[optB88-vdW] TaW3S2Se6 [Pm], arsenic on the selenium site (site 5 of 6), 1 in every 12 substituted: density of states within about 0.4 eV of the Fermi energy = 0.422 states/eV per atom
[WC] W3GeSi5, (110) slab, thickness ~9 Å, Pt replacing the outermost Ge atoms: workfunction = 4.67 eV
[HSE06 hybrid DFT] SrPd2Si2, (100) film, about 8 Å thick: density of states within about 0.2 eV of the Fermi energy = 0.456 states/eV per atom
[r2SCAN meta-GGA] Cs2MnBr6 [Fm-3m] (remark: doubtful): hole effective mass (harmonic mean over directions) = 1.409 m_0
[HSE06 hybrid DFT] BaAg2Zn2 [I4/mmm], Ga substituting for Zn, 1 in 10: density of states within about 0.4 eV of the Fermi energy = 0.427 states/eV per atom
[DFT (PBEsol)] Hf4AlC2Te [P-6m2], neutral hafnium-on-aluminum antisite defect, periodic cell with 32 atoms: density of states within about 0.4 eV of the Fermi energy = 0.390 states/eV per atom
[HSE06 hybrid DFT] MgCd2HgTe4 [Pm]: lattice parameter a = 7.988 Å, lattice constant b = 4.635 Å, unit-cell parameter c = 8.000 Å
[r2SCAN meta-GGA] Sr2AgO2Br [R-3m], Cd substituting for Ag, 1 in 4: lattice parameter a = 4.008 Å, unit-cell parameter c = 30.29 Å, mean distance between the dopant and its 2 nearest neighbours = 2.136 Å, ΔV/V (per-atom volumes) = 0.999 %
[rVV10] Ge2SbSe3 [P-1], aluminum on the germanium site (3-fold site), 1 in every 12 substituted: lattice parameter a = 3.788 Å, lattice constant b = 8.185 Å, unit-cell parameter c = 10.60 Å, mean distance between the dopant and its 3 nearest neighbours = 2.481 Å, ΔV/V (per-atom volumes) = 0.058 %
[DFT (PBEsol)] RbInSe2 [C2/m]: mean atomic volume = 28.3 Å^3/atom [observed: RbInSe2 (C2/c): volume = 32.77 Å³/atom (diffraction)]
[r2SCAN meta-GGA] rock-salt SnTe [Fm-3m], Bi substituting for Te, 1 in 16 (remark: doubtful): substitution energy E_sub = 1.11 eV
[PBEsol+DMFT] NaCrSe2 [R3m], (11-20) surface plane, 3.7 Å slab: maximum PM-phase persistent d-shell moment = 3.156 μB, largest instantaneous d-shell magnetic moment = 3.418 μB
[rev-vdW-DF2] AuGaBrI3 [P1]: formation energy from the elements = -0.62 eV per atom
[HSE06 hybrid DFT] Co2FeAl [Fm-3m], Cu substituting for Fe, 25% Cu: density of states within about 0.4 eV of the Fermi energy = 0.216 states/eV per atom, spin polarization around the Fermi energy = 13.31 %, cell spin magnetic moment = 19 μB, largest local spin magnetic moment μ_spin = 3.190 μB
[r2SCAN+SOC] SrAg2InGa [Imm2], (010) surface plane, 4.5 Å slab: density of states within about 0.2 eV of the Fermi energy = 0.539 states/eV per atom
[HSE12] Sc2PdCu2, (110) slab, approximately 12 Å thick, indexed in the ordered unit cell, with Au on the outermost Cu sites: density of states within about 0.2 eV of the Fermi energy = 0.390 states/eV per atom
[SCAN+rVV10] BaOs4Sb12 skutterudite, neutral antimony monovacancy, 34-atom supercell, elemental reference states (remark: doubtful: it includes the strain energy of another functional's geometry): defect formation enthalpy ΔHf = 2.95 eV
[DFT (PBEsol)] Zr3Co2PdAl3 [P31m], neutral palladium-on-aluminum antisite defect, periodic cell with 27 atoms: density of states within about 0.4 eV of the Fermi energy = 0.673 states/eV per atom
[r2SCAN+SOC] CaYCu2Ge2 [P-3m1], (11-20) surface plane, 4.2 Å slab (remark: doubtful: it includes the strain energy of another functional's geometry): surface energy = 1.30 J/m^2
[r2SCAN meta-GGA] Nb4GeC2Sb [P-6m2], Ga substituting for Ge, 1 in 4: density of states within about 0.4 eV of the Fermi energy = 0.445 states/eV per atom
[WC] NbAu2Zn3 [P4/mmm]: density of states within about 0.2 eV of the Fermi energy = 0.407 states/eV per atom
[MS0] Ba2RuAlO6 [R-3m], neutral aluminum monovacancy (site 2 of 2), 40-atom supercell, elemental reference states (remark: not the ground state; doubtful: it includes the strain energy of another functional's geometry): defect formation enthalpy ΔHf = 8.51 eV
[PET-OMat-S+D3(BJ) (machine-learned potential)] Ga3NPAs [P3m1], neutral arsenic monovacancy (site 1 of 2), 36-atom supercell, elemental reference states: defect formation enthalpy ΔHf = 1.58 eV
[r2SCAN meta-GGA] Li2Ta2Se3S [P3m1], P substituting for Se (site 3 of 3), 1 in 12: lattice parameter a = 3.466 Å, unit-cell parameter c = 13.37 Å, mean distance between the dopant and its 6 nearest neighbours = 2.534 Å, ΔV/V (per-atom volumes) = -0.188 %
[HISS] YSc4 [I4/mmm], (110) surface, 9.3 Å film: workfunction = 2.70 eV
[PET-OMAD-S (machine-learned potential)] Nb6WPt [I4/mmm] (remark: without LO-TO splitting): highest Γ-point phonon frequency = 220 cm-1
[r2SCAN meta-GGA] Rh6PtGa [C2/m], neutral platinum-on-gallium antisite defect, periodic cell with 32 atoms: average outward displacement of the defect's nearest neighbors = 0.019 Å, largest host-atom relaxation distance = 0.045 Å
[HSE06 hybrid DFT] ordered Ti5Ge1.5Si1.5 [Amm2], neutral germanium-on-titanium antisite defect (next to 3 Ge, 3 Si and 2 Ti), periodic cell with 32 atoms: density of states within about 0.4 eV of the Fermi energy = 0.440 states/eV per atom
[HSE06 hybrid DFT] Ti3Zn2Ga [Cmmm], (100) surface, 4.0 Å film: density of states within about 0.2 eV of the Fermi energy = 0.812 states/eV per atom
[PBEsol+D3(BJ)] ordered Cs0.8K0.2H, (11-20) slab, approximately 9 Å thick, indexed in the ordered unit cell, with Rb on the outermost Cs sites: E_vac − E_CBM = 0.34 eV
[DD-RSH-CAM] LaZr2NbO8 [I-4], neutral niobium-on-zirconium antisite defect (4-fold site), periodic cell with 24 atoms: calculated largest gap near EF = 4.109 eV, calculated occupied-unoccupied gap = 0.000 eV, cell spin magnetic moment = 1 μB, largest local spin magnetic moment μ_spin = 0.382 μB
[r2SCAN+rVV10] Sn2Pt3S3Se7 [P3m1], neutral platinum interstitial, periodic cell with 45 atoms (remark: doubtful: the cells may differ in a second way, such as a distortion that only some of them made, so their differences needn't come from the stated change): largest host-atom relaxation distance = 1.932 Å